DFT results

DFT (PBEsol) gives NiAg (R-3m) an a-axis lattice constant of 2.690 angstrom, a c lattice constant of 12.96 angstrom, a density of 10.22 g/cm^3, a mean nearest-neighbour distance of 2.660 angstrom, a shortest Ni–X distance (X in the first shell) of 2.660 angstrom and a longest Ni bond length in the first coordination shell of 2.690 angstrom.
DFT (LDA) predicts that Zr2S3Te (P3m1) (+3% (0001) biaxial strain) has a computed band-gap energy of 0.00 eV.
MACE-MPA-0 (machine-learned potential) predicts that Ag3Ni (P4/mmm) (-1% axial strain in the [110] direction) has an E_strain of 0.290 meV per atom and a longitudinal stress in uniaxial tension (+) or compression (−) of -0.559 GPa.
r2SCAN+rVV10 predicts that Ge3C2 (R3m) has a computed band-gap energy of 0.00 eV.
DFT (r2SCAN) predicts that Mn3FePd3Ni (Imm2) (+3% uniaxial strain along [100], other dimensions held) (remark: not the ground state) has a density of electronic states g(E) within roughly 0.2 eV on either side of the Fermi level of 0.484 states/eV per atom, a spin polarisation near the Fermi level of -44.38 % and a maximum atom-resolved spin moment of 3.999 μB.
DFT (r2SCAN) gives AlYLa2O6 (C2/m) a density of 6.236 g/cm^3, a mean nearest-neighbour distance of 2.046 angstrom, an a-axis lattice constant of 9.769 angstrom, a length of lattice vector b of 5.644 angstrom, a c lattice constant of 5.711 angstrom and a β angle of the conventional unit cell of 124.1 deg.
DFT (PBE) predicts that Al2GaN2As (P3m1) has an average volume per atom of 14.3 Å^3/atom.
DFT (LDA) gives Na2AgBi3S6 (C2/m) (+1% biaxial strain in the (001) plane, other dimensions held) a mh* (harmonic average over directions) of 0.468 m₀.
vdW-DF-cx gives SrTl (Pm-3m) a density of electronic states g(E) within roughly 0.2 eV on either side of the Fermi level of 0.578 states/eV per atom, an average Fermi velocity of 7.713 10⁵ m/s, a direction-averaged ωp of 5.514 eV and an orientation-averaged ρλ product of 13.74 10⁻¹⁶ Ω m².
DFT (PBE) gives Ni2IrFe (Pmm2) (under 3 GPa pressure) a magnetization M of 1.09 Bohr magnetons per atom.
LAK predicts that Mg2LaGe2 (P-3m1) (same cell size and shape as LaAl2Ge2) has a density of electronic states g(E) within roughly 0.2 eV on either side of the Fermi level of 0.483 states/eV per atom.
SCAN predicts that BaSrMn2O6 (P-6m2) (spins ferromagnetic) has a magnetization M of 0.60 Bohr magnetons per atom.
PBE0 gives SnSi2O6 (C2) a computed direct band gap of 6.010 eV.
Measurements on SiC (P63mc) find a volume of 10.36 Å³/atom (6-layer polytype, diffraction). PBEsol+D3(BJ) gives 6H-SiC (P63mc) (started as P63mc) an average volume per atom of 10.2 Å^3/atom.
DFT (LDA) gives Bi2Li3PS6 (P-3m1) a me* of 0.24 m₀.
PET-OMat-S+D3(BJ) (machine-learned potential) gives GaInY2O6 (P-6m2) (+1% axial strain in the [1-100] direction) an E_strain of 0.669 meV per atom and a longitudinal stress in uniaxial tension (+) or compression (−) of 1.554 GPa.
DFT (PBEsol) predicts that a two-dimensional crystal of ZnCaCl4 has an average in-plane Young's modulus of the sheet of 30.08 N/m.
DFT (r2SCAN) gives Ti4AlSi3 (Pm) a shortest Si–X distance (X in the first shell) of 2.407 angstrom and a longest Si bond length in the first coordination shell of 2.812 angstrom.
DFT (PBE) predicts that Pb3HfNb2O9 (Cmmm) (on the lattice of Pb3HfTi2O9) has a density of electronic states g(E) within roughly 0.4 eV on either side of the Fermi level of 0.306 states/eV per atom.
PBE+D3(BJ) gives AuCuSn8 (C222) (+0.5% uniaxial strain along [010]) an average volume per atom of 25.0 Å^3/atom.
HSE06@PBE predicts that HfZrO4 (HZO) (I41/a) (+1% axial strain in the [001] direction) has a computed band-gap energy of 6.30 eV.
PET-OMat-S (machine-learned potential) predicts that Pd7Ti4Ge6 (Im-3m) has a lowest zone-center optical phonon frequency (negative if imaginary) of -75.17 cm^-1.
DFT (PBEsol) gives Nb6CP5 (P2/m) (under 6 GPa pressure) a longest C bond length in the first coordination shell of 2.221 angstrom and a ΔV/V of -2.948 %.
LAK gives TiZrSr2O6 (P4/mmm) (remark: doubtful) a mh* (harmonic average over directions) of 1.415 m₀.
DFT (LDA) gives TiAs (titanium arsenide) (Fm-3m) an isotropic aggregate VS of 3.437 km s⁻¹ and a θD from elastic constants of 448.6 K.
In experiments on HfN (Fm-3m), the volume is 11.53 Å³/atom (diffraction). TPSS gives B1 hafnium nitride an average volume per atom of 11.6 Å^3/atom.
DFT (PBE) predicts that Ga2In2AsSb3 (R3m) has an E_f of -0.13 eV atom⁻¹.
PET-OMat-S (machine-learned potential) gives GaInNAs (Pmm2) a Hill-averaged shear modulus GH of 27.70 GPa, an isotropic Young's modulus in the Voigt–Reuss–Hill (VRH) scheme of 74.44 GPa, a Poisson's ratio νH in the Hill approximation of 0.344, a calculated Vickers hardness (empirical relation) of 4.182 GPa, a longitudinal sound velocity vl (polycrystalline) of 4.466 km s⁻¹ and an isotropic aggregate VS of 2.179 km s⁻¹.
PET-MAD-S 1.6 (machine-learned potential) predicts that AgMo3 (P2/m) (-1.5% axial strain in the [100] direction) has an E_strain of 1.999 meV per atom and a longitudinal stress in uniaxial tension (+) or compression (−) of -2.696 GPa.
DFT (PBE) gives SnHfSrBaO6 (Pmmm) a density of 7.139 g/cm^3, a mean nearest-neighbour distance of 2.247 angstrom, an a-axis lattice constant of 4.173 angstrom, a length of lattice vector b of 5.862 angstrom, a c lattice constant of 5.878 angstrom and a ⟨dNN⟩ (Sn site, 6-fold coordination) of 2.078 angstrom.
DFT (PBE) gives AlTa (Cmmm) a density of electronic states g(E) within roughly 0.2 eV on either side of the Fermi level of 0.376 states/eV per atom and an average Fermi velocity of 5.553 10⁵ m/s.
DFT (PBE) predicts that ZrSnS4 (Imma) has an average volume per atom of 24.5 Å^3/atom.